First-principles data

| Crystal | Space group | Case | lab value | Functional | Result |
|---|---|---|---|---|---|
| LiCo3C | Pm-3m | no spin | - | DFT (PBEsol) | computed band gap 0.00 eV |
| tetradymite-type Sb₂SeTe₂ | R-3m | - | - | PET-OMat-S+D3(BJ) (machine-learned potential) | lowest optical phonon at the zone centre (negative if imaginary) 44.61 cm⁻¹ |
| calcium copper titanate | Im-3 | -0.75% biaxial strain in the (001) plane | - | DFT (PBE) | density 4.963 g/cm³; mean distance to the nearest neighbour 2.001 Å; shortest distance from Ca to its first shell of neighbours 2.597 Å; longest distance from Ca to its first shell of neighbours 2.620 Å; strain normal to the (001) plane 0.491 % |
| La₃AgSnS₇ | P6₃ | on the lattice of La3AgGeS7 | - | HSE06@PBE | computed band gap 3.23 eV |
| ordered Si₀.₅Ge₀.₅ | Pmma | - | - | rSCAN | lowest optical phonon at the zone centre (negative if imaginary) 108.5 cm⁻¹ |
| cubic boron arsenide | - | -0.8% biaxial strain in the (001) plane | unstrained BAs (cubic, F-43m): band gap 1.81 eV | DFT (PBE) | computed band gap 1.11 eV |
| LaMn₄Zn₈ | I4/mmm | on the lattice of LaMn4Al8 | - | DFT (PBEsol) | density of states within about 0.4 eV of the Fermi level 0.877 states/eV per atom; spin polarisation near the Fermi level -37.33 %; largest spin moment on one atom 2.657 μB |
| tin selenide | - | two-dimensional structure, +2.4% biaxial strain in its plane | - | HSE06@PBE | electron affinity 3.40 eV |
| Ge₂SiN₄ | Cc | -1.5% biaxial strain in the (001) plane | - | B3LYP | computed smallest direct gap 4.654 eV |
| Nb₈Ni₂SnSi | P422 | - | - | r2SCAN meta-GGA | density of states within about 0.4 eV of the Fermi level 0.799 states/eV per atom |
| InAlPSb | R3m | -1% biaxial strain in the (0001) plane | - | SevenNet-l3i5 (machine-learned potential) | lowest optical phonon at the zone centre (negative if imaginary) 62.81 cm⁻¹ |
| cubic CsO₄Cl | - | - | volume 21.01 Å³/atom (diffraction) | DFT (PBE) | volume 22.0 Å³/atom |